Formula	Space group	Case	Theory	Remark	Highest zone-center phonon [cm-1]	observed
Cs2GeF6 (cesium hexafluorogermanate)	Fm-3m, no. 225	in the Cs2SiF6 lattice	DFT-PBEsol	without LO-TO splitting	575	unstrained Cs2GeF6 (Fm-3m): highest zone-centre phonon 614 cm⁻¹ (powder, Raman)
molybdomenite (lead selenite)	-	(001) plane strained biaxially by -1.6%	rVV10	without LO-TO splitting	730	-
Ti2YAl3O9	Cmmm, no. 65	-	SevenNet-l3i5 (machine-learned potential)	without LO-TO splitting	864	-
Ru4GeSi3	R3	+2% biaxial strain in the (0001) plane, other dimensions held	PET-OMAD-S (machine-learned potential)	without LO-TO splitting	405	-
SnO2 (tin dioxide)	P42/nmc, no. 137	-	rigid-ion Morse (force field)	without LO-TO splitting	763	SnO2 (rutile, P42/mnm): highest zone-centre phonon 782 cm⁻¹ (single crystal, B2g, Raman active)
In3Ga2ScN6	P3m1, no. 156	-	PET-OMAD-S (machine-learned potential)	without LO-TO splitting	656	-
TaSbSe5	I4mm, no. 107	-	PET-OMat-S (machine-learned potential)	without LO-TO splitting	278	-
CdZnTe2	P3m1, no. 156	+1% biaxial strain parallel to (0001), zero out-of-plane strain	bond-order (force field)	without LO-TO splitting	221	-